half-Heusler HfNiSn (F-43m), +3.6% biaxial strain in the (001) plane
functional: PET-OMAD-S (machine-learned potential)
strain energy E_s: 36.68 meV atom⁻¹
direction-averaged in-plane stress σ_ip (positive for tension): 8.424 GPa

CsCl-type caesium bromide (Pm-3m), at 8 GPa
functional: PET-OMAD-S (machine-learned potential)
remark: without LO-TO splitting
ω_max(Γ): 129 cm^-1
observed: CsBr (Pm-3m) at ambient pressure: highest zone-centre phonon 76.39 cm⁻¹ (measured phonon dispersion)

ordered K0.75Na1.25S (P-43m)
functional: LDA
average volume per atom: 25.4 Å^3/atom

lanthanum gold germanide (LaAuGe) (P6_3mc), (0001) plane strained biaxially by -0.75%
functional: PBEsol
remark: doubtful
density of electronic states g(E) within roughly 0.2 eV on either side of the Fermi level: 0.222 states/eV per atom

α-germanium(II) telluride, (0001) plane strained biaxially by +2%
functional: rSCAN
average volume per atom: 28.7 Å^3/atom
observed: unstrained GeTe (Fm-3m): volume 26.81 Å³/atom (diffraction)

Ti2CGe (P6_3/mmc), at the lattice parameters of Ti2CS
functional: PBEsol
ρ(300 K): 32.7 uOhm cm
observed: unstrained Ti2CGe (211 MAX phase, P63/mmc): resistivity 30 μΩ cm (300 K)

A15 V3Rh
functional: LDA
softest optical mode frequency at q = 0 (negative if unstable): 151.2 cm^-1

B2NP (P-4m2), +0.5% uniaxial strain along [001]
functional: PBEsol
aggregate shear-wave velocity V_S: 8.166 km s⁻¹
θ_D from elastic constants: 1301 K

zincblende boron monophosphide, shear strain of +3.38% between the [110] and [001] directions
functional: PBEsol
K_0: 169 GPa
observed: unstrained BP (zinc blende, F-43m): bulk modulus 173 GPa (elastic measurements)

CoAgAl2 (Fm-3m)
functional: PET-OMat-S (machine-learned potential)
speed of sound (longitudinal, polycrystalline): 5.267 km s⁻¹
aggregate shear-wave velocity V_S: 2.460 km s⁻¹
θ_D from elastic constants: 342.4 K

B1 scandium monoarsenide, (001) plane strained biaxially by -1%
functional: PBEsol
calculated band-gap energy: 0.00 eV
observed: unstrained ScAs (Fm-3m): band gap 0 eV (metallic, no gap)

hafnium titanium nitride (HfTi2N3) (I4/mmm)
functional: PBEsol
K_0: 282 GPa

ordered Hf0.5Zr0.25Ti0.25N (I-4m2)
functional: PBEsol
density of electronic states g(E) within roughly 0.2 eV on either side of the Fermi level: 0.349 states/eV per atom
Hill shear modulus: 170.4 GPa
Young's modulus (Voigt–Reuss–Hill average): 424.6 GPa
elastic stiffness constant C11: 609.4 GPa
elastic stiffness constant C12: 114.8 GPa
elastic stiffness constant C13: 114.1 GPa

SnGeSi4 (I-4m2)
functional: GFN1-xTB (tight binding)
Hill shear modulus: 32.19 GPa
Young's modulus (Voigt–Reuss–Hill average): 84.96 GPa
elastic stiffness constant C11: 129.0 GPa
elastic stiffness constant C12: 44.54 GPa
elastic stiffness constant C13: 63.04 GPa
elastic stiffness constant C33: 107.5 GPa

antiperovskite Ni3CdC (Pm-3m), at the lattice parameters of Ni3CdN
functional: LDA
density of electronic states g(E) within roughly 0.2 eV on either side of the Fermi level: 0.802 states/eV per atom
highest spin magnetic moment among all atomic sites: 0.000 μ_B

hafnium nickel germanide (HfNiGe) (F-43m), (001) plane strained biaxially by -1.2%
functional: PBE
hole effective mass (harmonic mean over directions): 0.504 m_e
strain energy E_s: 3.393 meV atom⁻¹
direction-averaged in-plane stress σ_ip (positive for tension): -3.524 GPa